Computed values

Formula & Space group & System & Functional & Remark & low-frequency dielectric constant & experiment \\
\hline
AgBiF4 & R-3m & on the lattice of NaBiF4 & LDA & - & 14 & - \\
alpha-RbAlF4 & P4/mbm & - & PBE & - & 7 & - \\
hexagonal GaP & - & +5.4% shear, axes [0001] and [11$\bar{2}$0] & r2SCAN & - & 11 & unstrained GaP (zincblende, F-43m): static permittivity 11.1 (298 K) \\
MgCd$_2$ZnSe$_4$ (magnesium cadmium zinc selenide) & Amm2 & uniaxial [100] strain of -1.2% & PBEsol & doubtful & 10 & - \\
LaLuO$_3$ (lanthanum lutetium oxide) & P3m1 & biaxially strained by -2% in the (0001) plane & PBEsol & - & 20 & unstrained LaLuO3 (perovskite, Pnma): static permittivity 22 (single crystal) \\
MgCdTe2 & P-4m2 & - & PBEsol & - & 10 & - \\
HfSiC$_2$ & R3m & biaxially strained by +2.25% in the (0001) plane & PBE & - & 16 & - \\
Mg$_2$ZnO$_3$ (magnesium zinc oxide) & P$\bar{3}$m1 & uniaxial [0001] strain of +1.6% & AM05+U & - & 14 & - \\
Al$_2$PAs & P$\bar{4}$m2 & - & PBEsol & - & 11 & - \\
zinc-blende AlP & F-43m & +2.25% biaxial strain in the (001) plane, other dimensions held & RPBE & - & 11 & unstrained AlP (F-43m): static permittivity 9.8 (300 K) \\
ZnSiCS & P3m1 & - & PBEsol & - & 11 & - \\
CdSnF$_6$ (cadmium tin fluoride) & R$\bar{3}$ & - & PBE & - & 6 & - \\
KCl (potassium chloride) & - & - & PBEsol & - & 5 & static permittivity 4.84 (tabulated) \\
GaY$_2$N$_3$ (gallium yttrium nitride) & P3m1 & - & PBEsol & - & 14 & - \\
MgBe$_2$P$_2$ (magnesium beryllium phosphide) & P$\bar{3}$m1 & - & LDA & - & 17 & - \\
GaAl3N4 & P-43m & at 8 GPa & PBEsol & - & 9 & - \\
ScHf2TaO8 & I-4 & +2% biaxial strain in the (001) plane & PBEsol & - & 77 & - \\
fluorite-type PbF$_2$ & - & biaxially strained by -3% in the (111) plane & PBEsol & - & 24 & unstrained PbF2 (cubic, Fm-3m): static permittivity 29.3 \\
Al5C3N & P63/mmc & +1% uniaxial strain along [0001] & PBEsol & - & 20 & - \\
SnGeO$_4$ & P$\bar{4}$2$_1$m & - & PBE & doubtful & 16 & - \\
4H-SiC & - & uniaxial [1$\bar{1}$00] strain of +1.6% & PBEsol & - & 11 & unstrained SiC (4H, P63mc): static permittivity 9.7 (300 K) \\
Na2BaMgP2O8 & P-3 & -1.5% biaxial strain in the (0001) plane & PBE & - & 10 & - \\
Sc$_3$InN$_4$ (scandium indium nitride) & C2/m & - & PBEsol & - & 45 & - \\
Sc$_3$GaN$_4$ (scandium gallium nitride) & R$\bar{3}$m & - & PBEsol & - & 48 & - \\
rutile TiO2 & P42/mnm & - & PBEsol & doubtful & 441 & static permittivity 114 (rutile, pigment) \\
rutile ZnF$_2$ & - & +1.5% shear, axes [001] and [100] & PBE & - & 9 & - \\
BC2N & P2221 & - & PBE & - & 7 & - \\
ScAlO$_3$ (scandium aluminum oxide) & C2/m & +1.6% biaxial strain parallel to (001), zero out-of-plane strain & PBEsol & - & 13 & - \\
layered hexagonal ScN & - & - & PBE & doubtful & 33 & ScN (Fm-3m): static permittivity 29.5 (film, spectroscopic ellipsometry) \\
GeSi$_7$C$_8$ & Pm & lattice parameters set to SnSi$_7$C$_8$ values & PBEsol & - & 11 & - \\
rutile-type CaCl$_2$ & - & - & PBE & - & 7 & CaCl2 (deformed rutile, Pnnm): static permittivity 10.5 \\